| crystal | symmetry | case | experimental value | method | result |
|---|---|---|---|---|---|
| zinc-blende aluminium phosphide | - | - | smallest direct gap 3.6 eV (cubic, 4.2 K, at Γ point) | HSE06@PBE | calculated direct gap E_g,dir 3.942 eV |
| orthorhombic PdNiSi₂(010) surface | Pmn2₁ | 5.4-Å-thick slab | - | DFT-r2SCAN | average DOS within approximately ±0.2 eV of the Fermi level 0.645 states/eV per atom |
| ZrB2 | - | (11-20) film, about 8 Å thick | - | rev-vdW-DF2 | WF 4.23 eV |
| bcc tungsten(110) surface | - | 6.7-Å-thick slab | - | DFT (LDA) | average DOS within approximately ±0.2 eV of the Fermi level 0.914 states/eV per atom |
| rhombohedral CdZn₄S₃Te₂ | R3m | - | - | DFT-PBE | θ_D from the mean sound velocity 249.1 K |
| monoclinic SrAg₄PbO₄ | C2 | point defect P_O (3-fold site), 1 out of 12 | - | DFT-PBE | net μ_spin per cell 1 μ_B; largest single-site spin moment (m_max) 0.208 μ_B |
| GeCSi6 | R3 | - | - | LAK | calculated band-gap energy 0.00 eV |
| ZrO2 | Pca21 | - | volume 11.28 Å³/atom (diffraction) | SevenNet-l3i5 (machine-learned potential) | V/N 11.8 Å³ per atom |
| hexagonal niobium phosphide(11-20) surface | P-6m2 | 9.9-Å-thick slab | - | DFT-r2SCAN | mean NN distance 2.497 angstrom; geometric slab thickness excluding atomic radii 8.316 angstrom; min. internuclear distance 2.444 angstrom |
| monoclinic ordered In₀.₅Al₀.₅N | Cm | point defect C_N (site 4 of 6), 1 out of 18 | - | DFT-PBEsol | net μ_spin per cell 1 μ_B; largest single-site spin moment (m_max) 0.297 μ_B |
| Cr2VTe4 | C2/m | (001) surface, 6.1 Å film | - | DFT-PBE | mean NN distance 2.561 angstrom; geometric slab thickness excluding atomic radii 4.866 angstrom; min. internuclear distance 2.513 angstrom |
| Y3Sc2InN6 | Cm | - | - | DFT-PBE | effective mass of electrons 0.31 mₑ |
| rhombohedral LaAlO3 | R-3c | N substituting for O, 8.33% N | undoped LaAlO3 (perovskite, R-3c): band gap 5.6 eV | RPBE | calculated widest band gap in the vicinity of the Fermi level 2.565 eV; calculated HOMO-LUMO energy gap ΔE_HL 0.000 eV |
| CrSn2 | P6222 | - | - | DFT-PBEsol | magnetic moment per atom 0.81 Bohr magnetons per atom |
| B20-type rhodium germanide | - | - | RhGe (Pnma): formation enthalpy -110 kJ/mol (by direct synthesis calorimetry) | PET-OMAD-S (machine-learned potential) | formation energy -0.57 eV per atom |
| rhombohedral Li₉P₂N | R-3m | - | - | DFT-PBEsol | ρ 1.177 g/cc; mean NN distance 2.183 angstrom; lattice parameter along the a axis 7.134 angstrom; cell length c 13.29 angstrom; mean N–neighbor distance (8 nearest neighbors) 2.153 angstrom; mean P–neighbor distance (8 nearest neighbors) 2.435 angstrom |